## K2Mn(SO4)2·2H2O in P-1
r2SCAN0 results
calculated band gap: 7.17 eV

## diiron arsenide in P4/nmm
DFT (PBEsol) results
longitudinal speed of sound: 5.24 km/s
transverse speed of sound: 2.32 km/s
Debye temperature: 334 K
lab value: Debye temperature 296 K (polycrystal, calorimetric, low-temperature specific heat)

## full-Heusler Ru2TiSn
AM05 results
lattice constant a: 6.212 Å

## LuCo3 in R-3m
B3LYP results
lattice constant a: 5.150 Å
lattice constant c: 23.816 Å
lab value: a = 4.955, c = 24.101 Å (PuNi3 type, X-ray diffraction)

## zircon-type LuPO4 in I41/amd
r2SCAN meta-GGA results
isotropic shear modulus: 74.8 GPa
isotropic Young's modulus: 194 GPa
isotropic Poisson's ratio: 0.300
elastic constant C11: 305 GPa
elastic constant C12: 31.1 GPa
elastic constant C13: 106 GPa
lab value: shear modulus 73.3 GPa (Hill average of elastic constants measured by Brillouin scattering), Young's modulus 192.1 GPa (Hill average of elastic constants measured by Brillouin scattering), Poisson's ratio 0.31 (Hill average of elastic constants measured by Brillouin scattering), C11 320 GPa (Brillouin scattering), C12 36 GPa (Brillouin scattering), C13 115 GPa (Brillouin scattering)

## C14 zirconium dialuminide in P6_3/mmc
r2SCAN+rVV10 results
cohesive energy: 5.10 eV per atom

## galena (lead sulphide) in Fm-3m
r2SCAN+D3 results
longitudinal speed of sound: 3.72 km/s
transverse speed of sound: 2.10 km/s
Debye temperature: 225 K
lab value: longitudinal speed of sound 3460 m/s (NaCl type), transverse speed of sound 1840 m/s, or 1.84 km/s (cubic, 298 K), Debye temperature 229 K (rock salt, 300 K)

## alpha-manganese(II) orthosilicate
RPBE results
formation energy: -1.88 eV per atom
lab value: formation enthalpy -1730.5 kJ/mol (298 K)